trigonal dilithium hexafluorozirconate, under biaxial strain of -1% in the (0001) plane by SCAN -> volume 10.8 Å3/atom; vs experiment: unstrained Li2ZrF6 (P-31m): volume 11.09 Å³/atom (diffraction)
WZrSb2Cl2 in P-6m2 by LDA (VWN) -> electronic DOS in a window of about ±0.2 eV centered on the Fermi energy 0.477 states/eV per atom
Al3PAs2 in Imm2, +2% uniaxial strain along [010] by PBE0@PBE -> computed electronic band gap 2.66 eV
InGaAlAs3 in Imm2 by DFT (PBE) (remark: doubtful: the gap is so narrow that the bands may be inverted) -> hole eff. mass (directional harmonic avg.) 0.060 mₑ
wurtzite aluminium nitride in P6_3mc, +0.75% axial strain in the [11-20] direction by DFT (PBEsol) -> computed electronic band gap 4.06 eV; vs experiment: unstrained AlN (adamantine, P63mc): band gap 6.2 eV (300 K)
Hf3SnO8 in P-4m2 by DFT (PBEsol) -> ΔHf -3.14 eV/atom
Cs2Pb2Cl5Br in Cmmm, applied [010]–[100] shear of +1.5% by DFT (PBEsol) -> computed electronic band gap 1.87 eV
ZrNbSi2 in Pmmm by PET-OMat-S (machine-learned potential) (remark: without LO-TO splitting) -> highest optical phonon frequency at Γ 389 cm⁻¹
Hf2S3Se in P3m1, +2.25% shear strain between [0001] and [11-20] by DFT-LDA -> computed electronic band gap 0.42 eV
scandium orthotantalate in Cmmm, at the lattice parameters of AlTaO4 by HSE06 hybrid DFT -> computed Eg^dir 4.303 eV
α-anhydrous cadmium sulfate, uniaxially strained by -4.5% along [001], zero transverse strain by DFT (PBE) -> mean NN distance 1.615 Å, shortest O–neighbor distance in the first coordination shell 1.482 Å, distance from oxygen to the furthest atom in its first coordination sphere 1.499 Å
CrReS6 in P4/m, at p = 20 GPa by DFT (PBEsol) -> relative volume change -11.68 %
TlI-type stannous sulfide, under biaxial strain of -1.5% in the (100) plane by MACE-MPA-0+D3(BJ) (machine-learned potential) -> energy relative to the unstrained structure 1.719 meV/atom, mean in-plane stress (negative in compression) -0.818 GPa
CoNi3Al4 in R3 by DFT (PBE) -> electronic DOS in a window of about ±0.2 eV centered on the Fermi energy 0.658 states/eV per atom
Mg2SnBr6, 2D sheet, -3% in-plane biaxial strain by DFT (PBE) -> mean NN distance 2.716 Å, thickness excluding van der Waals radii 3.441 Å, shortest Br–neighbor distance in the first coordination shell 2.671 Å, distance from bromine to the furthest atom in its first coordination sphere 2.973 Å
CoAl4 in C2/m, at p = 10 GPa by rev-vdW-DF2 -> electronic DOS in a window of about ±0.2 eV centered on the Fermi energy 0.401 states/eV per atom
WReS2Se2 in P-6m2, +0.75% biaxial strain in the (0001) plane by r2SCAN+D3(BJ) -> lattice strain Δd/d0 of the (0001) planes -0.661 %
GaAlSb2 in P3m1 by DFT (PBEsol) -> C44 23.01 GPa, Poisson's ratio (Voigt–Reuss–Hill average) 0.266, Vickers hardness predicted by an empirical model 4.399 GPa, longitudinal wave velocity of the polycrystalline aggregate 4.330 km s⁻¹, shear sound speed (polycrystalline) 2.444 km s⁻¹, elastic Debye temperature θD 263.6 K; vs experiment: Al0.5Ga0.5Sb (alloy, F-43m): Knoop hardness 335 kgf/mm², or 3.29 GPa (polycrystal)
YLaTaNbO8 in P2 by MACE-MPA-0 (machine-learned potential) -> volume 13.4 Å3/atom
KLaZr2O6 in Pmma, (001)-plane biaxial strain: +1.5%, cell clamped out of plane by DFT (PBE) (remark: doubtful) -> hole eff. mass (directional harmonic avg.) 2.446 mₑ
Mg2ZnO3 in P-3m1, under biaxial strain of +2.4% in the (0001) plane by PET-OMAD-S+D3(BJ) (machine-learned potential) -> energy relative to the unstrained structure 12.74 meV/atom, mean in-plane stress (negative in compression) 8.693 GPa
PbSn2Se3 in P-3m1 by DFT (PBEsol) -> volume 27.0 Å3/atom
Hf3Si5C8 in P-4 by rSCAN -> ΔHf -0.19 eV/atom
MgZnHfSe4 in C2/m by DFT (PBE) -> volume 24.2 Å3/atom
SnSiGe2 in P-4m2 by RPBE -> arithmetic mean of the Voigt and Reuss shear moduli 37.22 GPa, Young's modulus (Voigt–Reuss–Hill average) 90.03 GPa, C11 104.1 GPa, C12 17.95 GPa, C13 32.49 GPa, C33 90.81 GPa
Na6Cr7O14 in R-3 by PBE+U -> ΔHf -2.24 eV/atom
AgAsO2 in C2/m by DFT (PBEsol) -> hole eff. mass (directional harmonic avg.) 3.077 mₑ
Ba3MnSb3 in Cmce by DFT (PBE) -> volume 39.0 Å3/atom
Si2GeO6 in C222 by PET-OMat-S (machine-learned potential) -> volume 14.9 Å3/atom
Cu2AgF4 in Cmmm by DFT (PBE) -> magnetization M 0.14 μB per atom
Nb4C3N in Fmm2 by rev-vdW-DF2 -> electronic DOS in a window of about ±0.4 eV centered on the Fermi energy 0.658 states/eV per atom
PbZnS2 in Cm, under biaxial strain of +0.75% in the (010) plane by DFT (PBEsol) -> electron effective mass 0.20 mₑ